1. AuSO3 (P21/m): PBE+D3(BJ) V/N 14.0 Å³/atom
2. rhombohedral ScB2N3 (No. 167): vdW-DF2 V/N 11.1 Å³/atom
3. monoclinic Au2CuSn3 (No. 12), -2.4% isotropic strain within the (100) plane: DFT-PBEsol V/N 20.6 Å³/atom
4. orthorhombic FeCoB (No. 46), -2% isotropic strain within the (001) plane: PET-OMat-S (machine-learned potential) V/N 8.7 Å³/atom
5. hexagonal SbTaS2Se2 (No. 187): PBE+D3(BJ) V/N 21.8 Å³/atom
6. TiNbRu2 (Pmma), +2% biaxial strain in the (001) plane: DFT-PBE V/N 15.6 Å³/atom
7. hexagonal ordered Ge0.5Si0.5O2 (No. 187): MACE-MPA-0 (machine-learned potential) V/N 19.2 Å³/atom
8. rock-salt ScC (Fm-3m): DFT-r2SCAN V/N 12.8 Å³/atom
9. cubic Pt2Hg2O7 (No. 227): DFT-PBE V/N 12.4 Å³/atom
10. rhombohedral ScYLu2O6 (No. 155), at 6 GPa: MACE-MPA-0 (machine-learned potential) V/N 13.2 Å³/atom
11. fcc Fe (Fm-3m): LAK (remark: not the ground state; doubtful) V/N 13.0 Å³/atom; vs experiment: volume 11.58 Å³/atom (diffraction)
12. wurtzite GaAs, +1.5% isotropic strain within the (0001) plane: PBEsol+D3 V/N 23.2 Å³/atom; vs experiment: unstrained GaAs (F-43m): volume 22.59 Å³/atom (diffraction)
13. orthorhombic Ag4AlVO6 (No. 22): DFT-PBE V/N 12.4 Å³/atom
14. ZrTiNbN3 (I4mm): PET-OMat-S (machine-learned potential) V/N 11.1 Å³/atom
15. HfWTi2Si4 (Pm): DFT-PBEsol V/N 14.9 Å³/atom
16. orthorhombic ordered Si0.5Ge0.5 (No. 62), ε_[010] = +2%, uniaxial: GFN1-xTB (tight binding) V/N 23.3 Å³/atom
17. Mo2S3Te (P3m1), -1.5% uniaxial strain along [0001]: PBE+D3(BJ) V/N 18.5 Å³/atom
18. cubic TbYNi4 (No. 216): DFT-PBEsol V/N 14.6 Å³/atom
19. orthorhombic FeMnPdNi (No. 47), ε_[010] = +1%, uniaxial: PET-OMat-S (machine-learned potential) V/N 13.0 Å³/atom
20. rock-salt YSb, at 1.5 GPa: DFT-PBE V/N 29.1 Å³/atom; vs experiment: YSb (Fm-3m) at ambient pressure: volume 29.28 Å³/atom (diffraction)
21. tetragonal Pt4AgCuIn2 (No. 123), ε_[110] = -4.5%, uniaxial: MACE-MPA-0 (machine-learned potential) V/N 16.2 Å³/atom
22. trigonal InAlPAs (No. 156): DFT-PBE V/N 24.8 Å³/atom
23. Sn2GeSiO8 (Cmmm), +4.5% biaxial strain in the (001) plane: rigid-ion Morse (force field) V/N 11.0 Å³/atom
24. cubic W3Sb7 (No. 229): DFT-r2SCAN V/N 22.3 Å³/atom